Calculated properties

compound & space group & system & theory & remark & result & measured \\
\hline
ordered InSe₀.₅S₀.₅ & P6̄m2 & - & PET-OMat-S+D3(BJ) (machine-learned potential) & - & formation energy -0.54 eV/atom & - \\
AgS₂Sc & R3m & - & PET-OMat-S (machine-learned potential) & without LO-TO splitting & maximum zone-center phonon frequency (no LO-TO splitting) 353 cm⁻¹ & - \\
α-quartz SiO2 & P3221 & - & PBEsol & - & lowest zone-center optical phonon frequency (negative if imaginary) 121.3 cm⁻¹; ε_∞ (isotropic average) 2.481; isotropically averaged refractive index n(λ → ∞) 1.575; extraordinary minus ordinary refractive index 0.010 & electronic permittivity 2.4 (α-quartz), refractive index 1.5442 (quartz, at 589 nm, 293 K), size of the birefringence 0.009 (quartz (amethyst), single crystal) \\
InAl2As3 & C222 & -0.8% uniaxial strain along [010] & HSE06@PBE & - & calculated E_gap 1.84 eV & - \\
Al₂LaO₆Sc & R32 & - & LDA & - & atomic volume 9.9 Å³ per atom & - \\
rhombohedral YOF & R-3m & - & PBEsol & - & static relative permittivity 12.8 & - \\
ordered Sn₀.₁Si₀.₉ & I4̄m2 & - & PET-MAD-S 1.6 (machine-learned potential) & - & stiffness matrix element C44 61.06 GPa & - \\
ordered GaAs₀.₆Sb₀.₄ & Cm & under biaxial strain of -3.6% in the (001) plane, other dimensions fixed & PBEsol & - & mean nearest-neighbour (NN) spacing 2.429 angstrom; shortest bond length from Sb to its first coordination sphere 2.547 angstrom; largest Sb–ligand distance in the first coordination shell 2.591 angstrom & - \\
C₂NbSi & P6₃mc & - & PBE & - & DOS near E_F (about ±0.4 eV) 0.411 states/eV per atom & - \\
CaCdCl4 & - & sheet, +1.5% uniaxial strain in its plane, at right angles to a shortest lattice vector & HSE06 & - & IP 8.98 eV & - \\
Au₇Cu₃ & C2 & (100) in-plane biaxial strain of +3% & PBE & - & strain perpendicular to the (100) plane -4.242 % & - \\
CaGa₄O₇ & C2/c & (001) in-plane biaxial strain of -2% & PET-OMAD-S+D3(BJ) (machine-learned potential) & - & strain-induced change in total energy 6.301 meV per atom; avg. in-plane stress (+ = tension) -3.874 GPa & - \\
B₂Br₈Mg & P3̄m1 & pressurized to 2 GPa & LDA & - & calculated E_g (direct) 1.506 eV & - \\
NbW & Pm3̄m & pressurized to 4 GPa & PBE & - & DOS near E_F (about ±0.2 eV) 0.593 states/eV per atom; average Fermi velocity 8.087 10⁵ m/s; Hill shear modulus 86.29 GPa; polycrystalline Young's modulus (Hill) 232.3 GPa; stiffness matrix element C11 399.9 GPa; stiffness matrix element C12 177.5 GPa & - \\
BiCs₂I₆Na & P4/mmm & P4/mmm configuration, 33% heteroatomic pairs & PET-OMat-S (machine-learned potential) & - & atomic volume 51.1 Å³ per atom & - \\
rocksalt hafnium nitride & - & pressurized to 1.5 GPa & SCAN & - & DOS near E_F (about ±0.2 eV) 0.290 states/eV per atom; average Fermi velocity 11.38 10⁵ m/s & - \\
ordered Sn₀.₅Si₀.₅O₂ & P2₁ & pressurized to 4.5 GPa & RPBE+D3 & - & electron band mass 0.49 m0 & - \\
MoS₄V & - & two-dimensional structure, +1% in-plane uniaxial strain perpendicular to the shortest lattice vector & optB86b-vdW & - & E_vac − E_F 6.12 eV & - \\
Mg3CdO4 & Pm-3m & +1% biaxial strain in the (110) plane & HSE06 & - & calculated E_gap 2.60 eV & - \\
CuScTe₂ & P3m1 & under uniaxial strain of -2% in the [112̄0] direction & PBE & - & atomic volume 26.2 Å³ per atom & - \\
ZrTi3N4 & Pm-3m & -2% uniaxial strain along [001] & r2SCAN & - & DOS near E_F (about ±0.2 eV) 0.399 states/eV per atom & - \\
C₅Si₄Ti & R3m & pressurized to 6 GPa & r2SCANh & - & calculated E_g (direct) 2.388 eV & - \\
CdSn3O4 & P4mm & - & LDA & - & electron band mass 0.94 m0 & - \\
ordered Sn₀.₂₅Ge₀.₇₅O₂ & Cmmm & uniaxially strained by +2.4% along [010], zero transverse strain & PBEsol & - & m_h* (harmonic average over directions) 1.395 m0; strain-induced change in total energy 7.388 meV per atom; uniaxial stress (tension positive) 9.766 GPa & - \\
Al₂GaInO₆ & Cm & - & PBE & - & formation energy -2.31 eV/atom & - \\
InGaPAs & I212121 & -1.5% uniaxial strain along [010] & PBE & - & atomic volume 25.2 Å³ per atom & - \\
Al₃Cu₂Ru₅ & P2/m & - & PBEsol & - & calculated E_gap 0.00 eV & - \\
KSScTe & R3m & under uniaxial strain of -0.75% in the [112̄0] direction & MACE-MPA-0+D3(BJ) (machine-learned potential) & - & atomic volume 26.4 Å³ per atom & - \\
dipotassium sodium hexafluoroaluminate & Fm3̄m & (111) in-plane biaxial strain of -2% & r2SCAN & - & lowest zone-center optical phonon frequency (negative if imaginary) 58.91 cm⁻¹; ε_∞ (isotropic average) 1.962; isotropically averaged refractive index n(λ → ∞) 1.401; extraordinary minus ordinary refractive index 0.000 & unstrained K2NaAlF6 (Fm-3m): refractive index 1.376 (at 589 nm) \\
O₃PdSr₂ & Immm & under uniaxial strain of +1% in the [001] direction & PET-OMat-S+D3(BJ) (machine-learned potential) & - & strain-induced change in total energy 1.061 meV per atom; uniaxial stress (tension positive) 2.212 GPa & - \\
AlBiO₆Sc₂ & P6̄m2 & - & TPSS & - & calculated E_g (direct) 2.156 eV & - \\
In₆S₂Se₃Te₄ & Cm & - & PET-OMat-S+D3(BJ) (machine-learned potential) & - & lowest zone-center optical phonon frequency (negative if imaginary) 26.92 cm⁻¹ & - \\